Ba2HfSi2O8 (P4bm) / r2SCAN / mean atomic volume 15.2 Å^3/atom
silicon disulfide (Ibam, orthorhombic) / HSE06 / mean atomic volume 31.8 Å^3/atom; vs expt.: SiS2 (I-42d): volume = 21.34 Å³/atom (diffraction)
Nb11Tc6H (I-4m2) / r2SCAN / mean atomic volume 15.9 Å^3/atom
Sn₃Ti₈Sr₅O₂₄ (Pmm2, orthorhombic) / r2SCAN / mean atomic volume 13.0 Å^3/atom
BeMgSiO₄ (Pnma, orthorhombic) / r2SCAN / mean atomic volume 9.9 Å^3/atom
ZnCd₂Mg₄Li₁₄Si₇Te₂₈ (I4̄, tetragonal) / r2SCAN / mean atomic volume 30.7 Å^3/atom
Ni₄SiB (P4/nbm, tetragonal) / r2SCAN / mean atomic volume 9.8 Å^3/atom
Sn₄As (R3̄m, rhombohedral) / optB86b-vdW / mean atomic volume 27.1 Å^3/atom
MgKBr₃ (R3̄, rhombohedral) / r2SCAN+rVV10 / mean atomic volume 31.1 Å^3/atom
AlBiBa₂Te₂Se₃ (Pnma, orthorhombic) / r2SCAN / mean atomic volume 33.6 Å^3/atom
SrW2O6 (C2/m) / r2SCAN+U / mean atomic volume 14.4 Å^3/atom
Mo₂BaK₂O₈ (R3m, rhombohedral) / r2SCAN+rVV10 / mean atomic volume 16.5 Å^3/atom
GaMnBiO₅ (P1̄, triclinic) / r2SCAN+U / mean atomic volume 11.7 Å^3/atom
Ga₆Mg₅O₁₄ (Pmma, orthorhombic) / r2SCAN / mean atomic volume 10.1 Å^3/atom
Ga₂Ni₄MnHf (R3̄m, rhombohedral) / r2SCAN / mean atomic volume 12.9 Å^3/atom
ordered Ge₀.₈Si₀.₂Te (R3m, rhombohedral) / r2SCAN+rVV10 / mean atomic volume 26.6 Å^3/atom
Ru4OsGa5Al5 (I4) / r2SCAN / mean atomic volume 13.8 Å^3/atom
BaLiAsSe₃ (P3̄, trigonal) / r2SCAN+D3 / mean atomic volume 26.6 Å^3/atom
Al2CrO6 (P42/mnm) / r2SCAN / mean atomic volume 9.0 Å^3/atom
Au₅Ta₃Mg₄ (P4/mmm, tetragonal) / r2SCAN / mean atomic volume 17.7 Å^3/atom
RuTaP (F4̄3m, cubic) / r2SCAN / mean atomic volume 16.4 Å^3/atom
MoNb₃Zr₂B₁₂ (P6/mmm, hexagonal) / r2SCAN / mean atomic volume 9.5 Å^3/atom
Sn₄BiPTe₄ (Pnma, orthorhombic) / r2SCAN / mean atomic volume 32.3 Å^3/atom
TaTi₃Mg₈CO₇N₄ (P6₃mc, hexagonal) / r2SCAN / mean atomic volume 9.5 Å^3/atom